Simulation summary

At the r²SCAN level, LiTaOF4 [P1] shows a heat of formation of -3.38 eV/atom.
At the r²SCAN level, AgBiO2 [R-3m] shows an optical dielectric constant of 5.99, a lowest optic-mode frequency ω_opt,min of 5 cm^-1 and a top of the phonon spectrum at Γ with the LO–TO correction applied of 582 cm^-1.
At the r²SCAN level, Yb2MgF6 [I4/mmm] (ISPIN = 1) shows a calculated density of 7.21 g cm⁻³ and a cohesive energy per atom of 5.06 eV/atom.
At the r²SCAN level, NaLi4N [R-3m] shows a net spin moment of 0.00 Bohr magnetons per atom.
According to phonons alone in PBEsol, at 300 K, Ca2MgPd3 [R-3m] has an electron mean free path λ (300 K) of 21.5 nm.
At the anisotropic Eliashberg theory in PBEsol level, YIr2Si2 [I4/mmm] shows a superconducting transition temperature from anisotropic Eliashberg theory of 0.0 K. Experimentally, YIr2Si2 (P4/nmm) has a superconducting temperature of 2.52 K (by heat capacity, on a polycrystal).
According to r²SCAN+rVV10, AuPo2Cl [Cmcm] has a cell volume per atom of 28.6 Å^3/atom.
According to HSE, Zn2SiSe4 [I-4] has a calculated Eg of 2.77 eV.
At the PBEsol with the coupling to phonons level, YRhSn2 [Cmcm] shows a Sommerfeld constant γ of 5.70 mJ/(mol K²).
At the r²SCAN level, CsScI3 [P63/mmc] shows a net spin moment of 0.00 Bohr magnetons per atom.
At the r²SCAN level, K2Cd(SeO3)2 [R-3m] shows a heat of formation of -1.41 eV/atom.
According to r²SCAN, Be2B2O5 [I-42m] has a net spin moment of 0.00 Bohr magnetons per atom.
At the r²SCAN+D4 level, La2SiO4I2 [P21/c] shows a static dielectric constant of 11.1.
According to r²SCAN, YTh [P4/mmm] has a heat of formation of 0.06 eV/atom.
At the HSE level, Mg2ScTaO6 [P-1] shows a calculated minimum direct band gap of 5.81 eV.
At the r²SCAN level, AgBiTe2 [R-3m] shows an average electron effective mass of 0.17 m₀.
At the r²SCAN+rVV10 level, Cd2SeCl2 [P-3m1] shows a conduction-band density of states effective mass of 0.85 m₀, an electron effective mass in the lightest direction of 0.27 m₀, a largest principal value of the conduction-band effective mass tensor of 0.93 m₀, an energy of the next band above the CBM at the same k-point, relative to the CBM of 3.22 eV, a hole density-of-states effective mass of 4.04 m₀ and a mh* along the lightest direction of 0.86 m₀.
According to r²SCAN, of the electrons alone, at long wavelengths, PoTe2O6 [P21/c] has a birefringence of 0.386 and a refr. index of 2.503.
According to r²SCAN, MnBe [Pm-3m] has a calculated density of 5.24 g cm⁻³, a decomposition energy ΔEd (compound minus competing phases) of 39 meV per atom, a cohesive energy per atom of 3.65 eV/atom and an electronic density of states at the Fermi level N(EF) of 0.31 per eV per atom.
According to r²SCAN, Li3Al4 [P-4m2] has a cell volume per atom of 17.6 Å^3/atom.
According to GGA-PBEsol, CsCl-type ScIr has a line resistivity at 8 nm linewidth and 300 K (square cross-section, spin-orbit effects included) of 30.9 μΩ·cm.
At the HSE level, Ba2WO5 [P4mm] shows a calculated Eg of 4.57 eV. Experimentally, Ba2WO5 (Pnma) has a band gap of 3.9 eV (powder, UV-vis diffuse reflectance).
At the r²SCAN, from the optical spectrum level, LuNiIn4 [Cmcm] shows a Drude plasma frequency of 4.36 eV.
At the r²SCAN+rVV10 level, ZnP2S3 [P-1] shows a calculated Kane energy EP of the lowest direct interband transition of 2.65 eV.